Simulation summary

[r2SCAN shifted to the HSE06 gap] Eu(OH)Cl (No. 186): calculated onset above band gap = 0.68 eV, onset of direct absorption at 10 per μm = 3.37 eV, direct absorption at 589 nm = 0.00 per μm, efficiency of an ideal solar cell 0.5 μm thick by direct absorption = 4.3 %
[r2SCAN+rVV10] C4H16B2N2 (No. 2): volume = 7.5 Å³/atom [lab value: volume 8.20 Å³/atom (103 K, diffraction)]
[r2SCAN+U] Ti2Sn(PO4)3 (R-3c): site moments (Ti) = 0.38 μB
[r2SCAN+rVV10] RbBa2US5 (No. 71): formation energy = -2.00 eV/atom
[DFT-r2SCAN] LaRh2B2 (Fddd): mean interband ε2 from 800 to 2500 nm = 20
[DFT-r2SCAN] La5MnPb3 (Pbcm): nearest neighbours (La–Mn) = 3.11 Å, nearest neighbours (La–Pb) = 3.28 Å, nearest neighbours (La–La) = 3.48 Å
[DFT-r2SCAN] V8Sn (No. 139): mean Bader basin volume (V) = 13.3 Å³, mean Bader basin volume (Sn) = 22.0 Å³
[DFT-r2SCAN] CdSeO4·H2O (P21/c): nearest neighbours (H–O) = 0.99 Å, nearest neighbours (Se–O) = 1.63 Å, nearest neighbours (Cd–O) = 2.25 Å
[r2SCAN+rVV10] KGd2CuSe4 (Cmcm): magnetic moment = 0.00 μB/atom
[r2SCAN+rVV10] AgPbBrCl2 (P21/m): electron effective mass = 0.47 m_e
[DFT-r2SCAN] Ba3Sr3Ca8 (No. 12): elastic constant (C11) = 16.3 GPa, elastic constant (C12) = 11.9 GPa, elastic constant (C13) = 9.8 GPa, elastic constant (C22) = 20.8 GPa, elastic constant (C23) = 9.7 GPa, elastic constant (C33) = 19.9 GPa
[r2SCAN+rVV10] CsLaTe2 (No. 166): field gradient Vzz (Cs) = -8.03 ×10²¹ V/m², field gradient's asymmetry (Cs) = 0.00, quadrupole coupling size (Cs) = 0.666 MHz, highest NQR line (Cs) = 0.143 MHz, field gradient Vzz (La) = 2.14 ×10²¹ V/m², field gradient's asymmetry (La) = 0.00